First-principles data

[r²SCAN] CuP2 (space group P21/c): lattice constant a = 5.772 Å, lattice constant b = 4.796 Å, lattice constant c = 7.513 Å, cell angle β = 112.51 degrees [observed: a = 5.8, b = 4.806, c = 7.526 Å (X-ray diffraction, on the paper's own axes)]
[PBEsol] La2ZrS5 (space group No. 62): volume = 21.1 Å³ per atom [observed: volume 21.71 Å³/atom (100 K, diffraction)]
[GLLB-SC] cobaltous bromide (CoBr2) (space group No. 164), on the r2SCAN+U+rVV10 structure: calculated band gap = 2.46 eV [observed: CoBr2 (P-3m1): band gap 3.0 eV (film, 1 layer, scanning tunnelling spectroscopy)]
[rVV10] hcp osmium: elastic constant C33 = 777 GPa, elastic constant C44 = 241 GPa, elastic constant C66 = 243 GPa [observed: C33 819.9 GPa (single crystal, 300 K), C44 270 GPa (single crystal), C66 268 GPa (single crystal)]
[B3LYP] ReSi (space group P213): lattice constant a = 4.820 Å [observed: a = 4.775 Å (powder)]
[PBE] CeRh3 (space group Pm-3m): volume = 16.7 Å³ per atom [observed: volume 16.28 Å³/atom (diffraction)]
[rVV10] gamma′-Fe4N (space group Pm-3m): formation energy = 0.00 eV per atom [observed: formation enthalpy -2.5 kcal/mol (298 K)]
[CAM-B3LYP] hexaindium heptasulfide (In6S7) (space group No. 11), on the r2SCAN structure: calculated least direct gap = 3.27 eV [observed: band gap 0.75 eV (intrinsic dark conductivity)]
[B3LYP] Mn2O3 (space group Pbca): formation energy = -2.07 eV per atom [observed: formation enthalpy -958 kJ/mol, or -1.99 eV/atom (orthorhombic)]
[HSE06] RbCuZrSe3 (space group No. 63): formation energy = -1.31 eV per atom
[vdW-DF2] gamma titanium monoaluminide: isotropic shear modulus = 64.5 GPa, isotropic Young's modulus = 161 GPa, isotropic Poisson's ratio = 0.248, elastic constant C11 = 189 GPa, elastic constant C12 = 55.3 GPa, elastic constant C13 = 77.6 GPa [observed: TiAl (γ, P4/mmm): shear modulus 75.7 GPa (298 K), Young's modulus 175 GPa, Poisson's ratio 0.238]
[rVV10] cubic mercury difluoride: lattice constant a = 5.629 Å [observed: a = 5.537 Å]
[r²SCAN] YAB (yttrium aluminium borate) (space group No. 155): formation energy = -3.09 eV per atom
[optB88-vdW] B2 PdAl (space group Pm-3m): formation energy = -0.86 eV per atom [observed: PdAl (phase not stated): formation enthalpy -39 kcal/mol (298 K)]
[r2SCAN0] chromium dichloride (CrCl2) (space group No. 58): calculated least direct gap = 4.93 eV
[BEEF-vdW] YGa2 (space group No. 191): lattice constant a = 4.246 Å, lattice constant c = 4.090 Å [observed: a = 4.217, c = 4.111 Å (diffraction)]
[r2SCAN0] Heusler Ni2ZrAl: lattice constant a = 6.068 Å [observed: a = 6.12 Å]
[BLYP] KOs2O6 (space group Fd-3m): longitudinal speed of sound = 5.95 km/s, transverse speed of sound = 3.48 km/s, Debye temperature = 463 K [observed: Debye temperature 280 K (β-pyrochlore)]
[r²SCAN] hexagonal WC (space group P-6m2): isotropic shear modulus = 298 GPa, isotropic Young's modulus = 718 GPa, isotropic Poisson's ratio = 0.206, elastic constant C11 = 740 GPa, elastic constant C12 = 243 GPa, elastic constant C13 = 177 GPa [observed: shear modulus 282 GPa (hexagonal), Young's modulus 696 GPa (simple hexagonal), Poisson's ratio 0.22 (298 K), C11 720 GPa (single crystal, ultrasonic pulse-echo), C12 254 GPa (single crystal, ultrasonic pulse-echo), C13 267 GPa (single crystal)]
[HSE06] molybdenum(V) fluoride (MoF5) (space group No. 12) (remark: it relaxed far from the starting structure): lattice constant a = 10.376 Å, lattice constant b = 14.674 Å, lattice constant c = 6.091 Å, cell angle β = 87.48 degrees [observed: a = 9.472, b = 14.12, c = 5.086 Å (single crystal, 100 K, single-crystal XRD, on the paper's own axes)]
[HSE06+D3] delafossite silver indium oxide: volume = 14.4 Å³ per atom [observed: volume 14.63 Å³/atom (diffraction)]
[B3LYP] perovskite holmium orthocobaltite, on the r2SCAN+U structure (remark: 4f levels left out): calculated band gap = 3.36 eV
[OFR2] ZrSeS (space group No. 156): lattice constant a = 3.709 Å, lattice constant c = 6.080 Å
[vdW-DF-cx] TiRh (space group P4/mmm): longitudinal speed of sound = 5.69 km/s, transverse speed of sound = 2.50 km/s, Debye temperature = 344 K [observed: TiRh (phase not stated): Debye temperature 383 K (calorimetric)]
[revPBE+D3] zinc-blende GaSb (space group F-43m): bulk modulus = 53 GPa [observed: bulk modulus 57.92 GPa]
[rVV10] Ag5IO6 (space group R-3c): volume = 14.2 Å³ per atom [observed: volume 13.63 Å³/atom (diffraction)]
[revPBE+D3] CeNiC2 (space group No. 38) (remark: in its own antiferromagnetic order): net magnetic moment = 0.00 μB per atom
[r2SCAN with independent particles and HSE06's gap, at 589 nm] Bi12GeO20 (space group No. 197), on the r2SCAN structure: refractive index = 2.42, birefringence = 0.000 [observed: refractive index 2.548 (single crystal, at 632.8 nm)]
[rev-vdW-DF2] Cs2Sb (space group No. 62): volume = 47.4 Å³ per atom [observed: volume 46.27 Å³/atom (diffraction)]
[revPBE] BaY2ZnO5 (space group No. 62): volume = 14.4 Å³ per atom [observed: volume 13.81 Å³/atom (diffraction)]
[PBE+D3] chalcopyrite ZnSnP2 (space group I-42d): highest phonon at Γ with LO-TO splitting = 355 cm⁻¹
[r²SCAN] Li3Al2 (space group R-3m): formation energy = -0.19 eV per atom